Formula	Symmetry	System	Functional	Result	measured
nickel aluminum silicide (Ni5Al3Si7)	No. 5	hydrogen interstitial (H_{i})	BEEF-vdW	single-atom hydrogen binding energy in the host -1.20 eV; volume occupied by a single inserted H atom 3.4 Å3; difference in total cell magnetic moment (with minus without one interstitial H atom) 0.00 μB	-
Si: silicon with 1 C, 1 O and 2 Si added, structure c6750f	-	-	PBEsol	E − E_start -0.09 eV	-
AlBMo MAB phase	-	-	DFT (PBE)	formation energy per atom -0.45 eV per atom	formation enthalpy -132 kJ/mol (layered orthorhombic AlBMo, ceramic, 298 K, thermal analysis and calorimetry with literature data for MoB and Al)
PbSb2O6-type CaSb2O6	P-31m	-	a learned potential, on slabs that it relaxed and DFT didn't	average surface energy of the equilibrium crystal shape from slabs relaxed with a machine-learned potential rather than DFT 1.20 J m-2; surface area share of the dominant form in the equilibrium morphology (slabs relaxed by ML potential, not DFT) 84 %; flatness of the Wulff polyhedron based on surface slabs relaxed only with a machine-learned force field 1.39; Wulff shape elongation (MLIP-relaxed slabs, no DFT relaxation) 1; sphericity of the equilibrium crystal shape from slabs relaxed with a machine-learning potential rather than DFT 0.90	-
GeHf2S6	No. 164	-	r2SCAN+rVV10	theoretical band gap 0.65 eV	-
rhenium antimonide (Re47Sb)	No. 189	non-spin-polarized	r2SCAN meta-GGA	crystallographic density Dx 20.74 g/cm³; density of states at the Fermi level 0.765 per eV per atom	-
O3Sb2Sr3	No. 173	-	r2SCAN with spin-orbit coupling	r2SCAN+SOC band gap 1.77 eV	-
Ca6GaBiO2	Fm-3m	(110) surface	r2SCAN meta-GGA	γ_surf 0.78 J m-2	-